With BLYP+D3(BJ), we obtain for orthorhombic GaAl<sub>2</sub>P<sub>3</sub> (space group Imm2) (remark: doubtful: it includes the strain energy of another functional's geometry) a ΔH<sub>f</sub> of -0.67 eV atom⁻¹. With MACE-MPA-0 (machine-learned potential), we obtain for orthorhombic Ta<sub>2</sub>NbN<sub>5</sub> (space group Cmc2<sub>1</sub>) a ΔH<sub>f</sub> of -1.01 eV atom⁻¹. With PET-OMat-S (machine-learned potential), we obtain for orthorhombic CsRbPt<sub>3</sub>S<sub>4</sub> (space group Fmm2) a ΔH<sub>f</sub> of -0.73 eV atom⁻¹. Calculations on a 2D sheet of monoclinic In<sub>6</sub>Te<sub>2</sub>Se<sub>3</sub>S (space group Cm) (layer number N = 1) with PBE+D3(BJ) yield a ΔH<sub>f</sub> of -0.36 eV atom⁻¹. Calculations on CaAg3 (space group Pm-3m) with PET-OMat-S (machine-learned potential) yield a ΔH<sub>f</sub> of -0.14 eV atom⁻¹. Calculations on a 2D sheet of hexagonal NbOSe (space group P6<sub>3</sub>mc) (layer number N = 1) with PBE+D3(BJ) yield a ΔH<sub>f</sub> of -1.38 eV atom⁻¹. With BLYP, we obtain for monoclinic GeSiO<sub>4</sub> (space group P2<sub>1</sub>) a ΔH<sub>f</sub> of -2.05 eV atom⁻¹. Calculations on TaTiO4 (space group Cmmm) with vdW-DF-C09 (remark: doubtful: it includes the strain energy of another functional's geometry) yield a ΔH<sub>f</sub> of -3.13 eV atom⁻¹. With DFT (PBEsol), we obtain for tetragonal Cu<sub>2</sub>Ga<sub>2</sub>Se<sub>3</sub>S (space group I4/mmm) a ΔH<sub>f</sub> of -0.30 eV atom⁻¹. With DFT (PBE), we obtain for rhombohedral SnGeBi<sub>2</sub>Sb<sub>2</sub>S<sub>8</sub> (space group R3m) (remark: doubtful: it includes the strain energy of another functional's geometry) a ΔH<sub>f</sub> of -0.28 eV atom⁻¹. With DFT (PBE), we obtain for tetragonal PZT 50/50 (Pb<sub>2</sub>ZrTiO<sub>6</sub>) (space group P4mm) a ΔH<sub>f</sub> of -2.37 eV atom⁻¹. With r2SCAN meta-GGA, we obtain for Ti2ZrTaGe4Si4 (space group C222) a ΔH<sub>f</sub> of -0.41 eV atom⁻¹. With DFT (PBEsol), we obtain for orthorhombic platinum silicide (space group Pnma) (remark: doubtful: it includes the strain energy of another functional's geometry) a ΔH<sub>f</sub> of -0.72 eV atom⁻¹. In the lab, it shows a formation enthalpy of -120 kJ/mol (298.15 K). Calculations on monoclinic HfTi<sub>2</sub> (space group C2/m) with MACE-MPA-0 (machine-learned potential) yield a ΔH<sub>f</sub> of 0.03 eV atom⁻¹. With SevenNet-0 (machine-learned potential), we obtain for alpha-cesium chloride a ΔH<sub>f</sub> of -1.98 eV atom⁻¹. As measured, CsCl (Pm-3m) has a formation enthalpy of -443.04 kJ/mol (298 K). With DFT (PBE), we obtain for a 2D sheet of Na<sub>2</sub>ReI<sub>4</sub>Br<sub>2</sub> (remark: doubtful: it includes the strain energy of another functional's geometry) a ΔH<sub>f</sub> of -0.74 eV atom⁻¹. With PET-MAD-S 1.6 (machine-learned potential), we obtain for Cd2SnS3 (space group P21/m) a ΔH<sub>f</sub> of -0.63 eV atom⁻¹. Calculations on monoclinic Y<sub>2</sub>TaNbO<sub>8</sub> (space group C2) with DFT (PBEsol) yield a ΔH<sub>f</sub> of -3.33 eV atom⁻¹. With r²SCAN+rVV10, we obtain for monoclinic NbWS<sub>2</sub>Se<sub>2</sub> (space group Cm) (remark: doubtful: it includes the strain energy of another functional's geometry) a ΔH<sub>f</sub> of -0.91 eV atom⁻¹. Calculations on Sc4In2YGaN8 (space group Immm) with DFT-LDA (remark: doubtful: it includes the strain energy of another functional's geometry) yield a ΔH<sub>f</sub> of -1.59 eV atom⁻¹. Calculations on tetragonal Au<sub>3</sub>Ag<sub>2</sub>Cu<sub>7</sub> (space group P-4m2) with rSCAN (remark: doubtful: it includes the strain energy of another functional's geometry) yield a ΔH<sub>f</sub> of 0.01 eV atom⁻¹. With DFT-LDA, we obtain for monoclinic Ge<sub>3</sub>Hf<sub>2</sub>SiN<sub>8</sub> (space group C2) a ΔH<sub>f</sub> of -0.98 eV atom⁻¹. Calculations on 6R-tantalum disulfide with optB88-vdW (remark: doubtful: it includes the strain energy of another functional's geometry) yield a ΔH<sub>f</sub> of -1.30 eV atom⁻¹. In the lab, TaS2 (hexagonal) shows a formation enthalpy of -354 kJ/mol (298 K). Calculations on rhombohedral Be<sub>3</sub>ZnSSe<sub>3</sub> (space group R3m) with DFT (PBE) yield a ΔH<sub>f</sub> of -0.80 eV atom⁻¹.